{"formula": "trigonal CoI2Se2Zr", "sg": "P-3m1, no. 164", "xc": "r2SCAN+rVV10", "calculated Eg (direct) [eV]": 0.44}
{"formula": "orthorhombic Cs2Lu3O6Rb", "sg": "Cmcm, no. 63", "xc": "HSE06", "calculated Eg (direct) [eV]": 4.62, "ρ [g/cc]": 7.78, "formation energy with respect to competing phases [meV/atom]": 10}
{"formula": "cubic F6MgMnRb2", "sg": "Fm-3m, no. 225", "xc": "HSE06", "calculated Eg (direct) [eV]": 6.08}
{"formula": "monoclinic Ge2O6Pb", "sg": "C2/m, no. 12", "xc": "HSE06", "calculated Eg (direct) [eV]": 2.17}
{"formula": "monoclinic CsS2Sn", "sg": "C2, no. 5", "xc": "HSE06", "calculated Eg (direct) [eV]": 2.72}
{"formula": "tetragonal O7Pr2Sc2Sr", "sg": "I4/mmm, no. 139", "xc": "r2SCAN", "remark": "4f levels left out", "calculated Eg (direct) [eV]": 4.25}
{"formula": "triclinic BrCl", "sg": "P-1, no. 2", "xc": "HSE06", "calculated Eg (direct) [eV]": 1.44}
{"formula": "tetragonal AgPTe4Tl2", "sg": "I-42m, no. 121", "xc": "HSE06", "calculated Eg (direct) [eV]": 0.53}
{"formula": "Ag5PTe4", "sg": "Cmc21", "xc": "HSE06", "calculated Eg (direct) [eV]": 0.76}
{"formula": "FeOCl-type ClNZr", "xc": "HSE06", "calculated Eg (direct) [eV]": 2.91, "expt.": "ClNZr (R-3m): smallest direct gap 3.4 eV (at an unstated temperature, by optical absorption)"}
{"formula": "monoclinic LaLu2NaO5", "sg": "Cm, no. 8", "xc": "HSE06", "calculated Eg (direct) [eV]": 5.56}
{"formula": "orthorhombic PtRb2Te2", "sg": "Immm, no. 71", "xc": "HSE06", "calculated Eg (direct) [eV]": 2.26}
{"formula": "monoclinic O5TeW", "sg": "P2_1, no. 4", "xc": "HSE06", "calculated Eg (direct) [eV]": 3.60}
{"formula": "C3S2Cl4", "sg": "Cmcm", "xc": "HSE06", "calculated Eg (direct) [eV]": 2.42}
{"formula": "rhombohedral As2GeTe4", "sg": "R3m, no. 160", "xc": "HSE06", "calculated Eg (direct) [eV]": 0.07}
{"formula": "cubic Cl3MnTl", "xc": "PBE", "calculated Eg (direct) [eV]": 2.54}
{"formula": "monoclinic BaO8Pb2Te", "sg": "C2/m, no. 12", "xc": "r2SCAN", "calculated Eg (direct) [eV]": 1.42}
{"formula": "K2NaGaAs2", "sg": "Ibam", "xc": "HSEsol", "calculated Eg (direct) [eV]": 1.60, "ρ [g/cc]": 3.31, "formation energy with respect to competing phases [meV/atom]": -52, "expt.": "density 3.25 g/cm³ (X-ray density)"}
{"formula": "tetragonal CrFO", "sg": "P4_12_12, no. 92", "xc": "r2SCAN+rVV10", "calculated Eg (direct) [eV]": 1.53}
{"formula": "tetragonal KMn2PS", "sg": "I4mm, no. 107", "xc": "r2SCAN+rVV10", "calculated Eg (direct) [eV]": 1.19}
{"formula": "tetragonal B2Be11C4Si", "sg": "P-4m2, no. 115", "xc": "r2SCAN", "calculated Eg (direct) [eV]": 0.83}
{"formula": "monoclinic Al2RaSe4", "sg": "P2/m, no. 10", "xc": "HSEsol", "calculated Eg (direct) [eV]": 3.41, "ρ [g/cc]": 4.50, "formation energy with respect to competing phases [meV/atom]": 106}
{"formula": "Si2NH7", "sg": "P21", "xc": "HSE06", "calculated Eg (direct) [eV]": 5.94}
{"formula": "monoclinic Fe2Mg2O5", "sg": "P2_1/c, no. 14", "xc": "r2SCAN+U", "calculated Eg (direct) [eV]": 2.13}
{"formula": "double perovskite MgO6Sr2Te", "sg": "I4/m, no. 87", "xc": "HSE06", "calculated Eg (direct) [eV]": 4.58}
{"formula": "orthorhombic CaO4S", "sg": "Cmcm, no. 63", "xc": "HSE06", "calculated Eg (direct) [eV]": 7.55}
{"formula": "orthorhombic CuRbSSb2Se3", "sg": "Cmcm, no. 63", "xc": "r2SCAN+rVV10", "calculated Eg (direct) [eV]": 0.29}
{"formula": "tetragonal BrF4K", "sg": "P4/mmm, no. 123", "xc": "PBE0", "calculated Eg (direct) [eV]": 5.76, "ρ [g/cc]": 2.71, "formation energy with respect to competing phases [meV/atom]": 28}
{"formula": "monoclinic NiO6RuY2", "sg": "P2_1/c, no. 14", "xc": "r2SCAN", "calculated Eg (direct) [eV]": 0.63}
{"formula": "orthorhombic RbS5SbY2", "sg": "Cmc2_1, no. 36", "xc": "HSE06", "calculated Eg (direct) [eV]": 2.36}
{"formula": "rhombohedral LaNaO6Zr2", "sg": "R3, no. 146", "xc": "r2SCAN+rVV10", "calculated Eg (direct) [eV]": 4.53}
{"formula": "hexagonal Ge2Sb2Te5", "xc": "r2SCAN+rVV10", "calculated Eg (direct) [eV]": 0.35, "expt.": "optical gap 0.5 eV (hexagonal)"}